formula & space group & measured & theory & result \\
\hline
NaEuP4O12 & P21/c & - & r²SCAN & site moments (Eu) 5.95 μB \\
LaY12Co6 & Im-3 & - & r²SCAN & site moments (La) 0.47 μB; site moments (Y) -0.10 μB; site moments (Co) 1.00 μB \\
MnCo2 & Fd-3m & - & r²SCAN & site moments (Mn) 3.79 μB; site moments (Co) 1.97 μB \\
K3NpPu3Te8 & R-3m & - & r²SCAN+rVV10 & site moments (Np) -3.25 μB; site moments (Pu) 4.97 μB \\
Tl2CuI2Cl2 & I4/mmm & - & r²SCAN+rVV10 & site moments (Cu) 0.47 μB; site moments (I) 0.09 μB; site moments (Cl) 0.09 μB \\
Na3Sr2PdO6 & C2/m & - & r²SCAN & site moments (Pd) 0.30 μB \\
NaSr2OsO6 & P21/c & - & r²SCAN & site moments (Os) 0.42 μB \\
LiMgPdSn-type MnFeCoGe & - & ordered moment 1.95 μB (polycrystal, for Mn, 295 K, XMCD sum rules), ordered moment 0.82 μB (polycrystal, for Co, 295 K, XMCD sum rules) & r²SCAN & site moments (Mn) 2.97 μB; site moments (Fe) 0.21 μB; site moments (Co) 1.04 μB \\
K2Hg2F7 & Cmmm & - & r²SCAN & site moments (Hg) 0.15 μB \\
CaY2Co4Ga2 & C2/m & - & r²SCAN & site moments (Ca) -0.06 μB; site moments (Y) -0.12 μB \\
CuFe2(PO4)3 & C2/c & - & r²SCAN+U & site moments (Cu) -0.78 μB; site moments (Fe) 3.88 μB \\
Ba3Cu2RuO9 & P-3m1 & - & r²SCAN & site moments (Ru) 0.90 μB \\
ZrMnNi4 & F-43m & - & r²SCAN & site moments (Zr) -0.13 μB; site moments (Mn) 3.98 μB; site moments (Ni) 0.38 μB \\
Ag3Cr2O8 & Cmce & - & r²SCAN & site moments (Cr) -0.04 μB \\
U2VS6 & P21/c & - & r²SCAN & site moments (U) 1.77 μB; site moments (V) 1.36 μB \\
Na2Zn3ScF12 & R-3m & - & r²SCAN & site moments (Zn) 0.09 μB \\
NiRhCu & P21/m & - & r²SCAN & site moments (Ni) 0.85 μB; site moments (Rh) 0.54 μB; site moments (Cu) 0.04 μB \\
K2Y2PuS6 & C2/m & - & r²SCAN+rVV10 & site moments (Pu) 3.98 μB \\
Pb2EuAtF5 & P4/nmm & - & r²SCAN & site moments (Eu) 6.82 μB \\
Sr10CuFe4O20 & I4/m & - & r²SCAN+U & site moments (Cu) 0.03 μB; site moments (Fe) 3.29 μB \\
FeCo2Pt8 & C2/m & - & r²SCAN & site moments (Fe) 3.49 μB; site moments (Co) 2.26 μB \\
Fe4Ni15Ru & P4/mmm & - & r²SCAN & site moments (Ru) 1.69 μB \\
YbCrF6 & R-3 & - & r²SCAN+U & site moments (Yb) -0.95 μB; site moments (Cr) 2.40 μB \\
Co8Ni & I4/mmm & - & r²SCAN & site moments (Ni) 0.77 μB \\